Calculated properties

Compound & Symmetry & System & Theory & Remark & Result & experimental value \\
\hline
BiSb3Te6 & Cm & - & rVV10 & - & V/N 35 Å^3/atom & - \\
Ti3SiGe4 & Amm2 & on the lattice of Sn3SiGe4 & GGA-PBEsol & without LO-TO splitting & maximum zone-center phonon frequency (no LO-TO splitting) 315 cm-1 & - \\
Sc$_{6}$Sn$_{2}$O & P-3m1 & - & r²SCAN & - & phonon-limited basal-plane resistivity at 300 K 69.83 μΩ·cm; phonon-limited resistivity along the c axis at 300 K 78.08 μΩ·cm; electron-phonon coupling strength λ 0.442; electron mean free path (EMFP) at 300 K 2.746 nm & - \\
YIrNiP$_{2}$ & I-4m2 & - & HSE & - & V/N 15 Å^3/atom & - \\
tetragonal barium dioxide & - & - & GGA-PBEsol & - & minimum optical phonon frequency ω$_{min}$ at the Γ point (imaginary modes negative) 161.3 cm-1; average ε$_{∞}$ 3.674; mean long-wavelength refractive index 1.917 & refractive index = 1.775 (at 589 nm, middle principal value) \\
Na$_{2}$ScO$_{6}$Cl & R-3 & - & HSE & - & formation energy per atom -1.0 eV per atom & - \\
Fe2Sn3Si & I4mm & - & GGA-PBEsol & - & enthalpy of mixing ΔH$_{mix}$ from the P4/mmm end members FeSi$_{2}$ and FeSn$_{2}$ 86.85 meV per atom; Poisson's ratio from the Hill-averaged bulk and shear moduli 0.331 & - \\
ZnCdInPN4 & Pc & - & WC & - & reciprocal of the direction-averaged inverse hole effective mass 0.965 m_e & - \\
KNa$_{2}$As & Immm & - & r²SCAN & - & V/N 25 Å^3/atom & - \\
Cs$_{5}$F$_{4}$Cl & C2/m & - & HSE & - & theoretical band gap 6.5 eV & - \\
NbIr & Cmmm & - & GGA-PBEsol & - & V/N 16 Å^3/atom & NbIr (P4/mmm): volume = 15.66 Å³/atom (diffraction) \\
HfTaSi$_{2}$ & P4/mmm & using the HfTaAl$_{2}$ cell parameters & HSE & - & electronic DOS in a window of about ±0.2 eV centered on the Fermi energy 0.457 states/eV per atom & - \\